Simulation summary

We ran mBEEF on CaPtGeSi2 in #107 (on the lattice of CaNiGeSi2) and found that its calculated E_gap is 0.00 eV. When Sr3PCl3 in #221 is calculated with DFT (r2SCAN) (remark: without LO-TO splitting), the ω_max(Γ) is 230 cm^-1. When NbCr2 in #141 is calculated with MS-PBEl, the cell volume per atom is 13.6 Å^3/atom. Experiment gives NbCr2 (Fd-3m) a volume of 14.13 Å³/atom (diffraction). When ordered AlP0.4Sb0.2As0.4 in #5 is calculated with PET-MAD-S 1.6 (machine-learned potential), the Hill shear modulus is 39.88 GPa, the E_VRH is 99.80 GPa, the Γ-point frequency of the computational cell's topmost phonon branch is 403.0 cm^-1, the ΔH_mix relative to Al5P2As3 (C2) and Al5P2Sb3 (C2) is 13.72 meV/atom, the ν_H is 0.251 and the calculated Vickers hardness (empirical relation) is 6.021 GPa.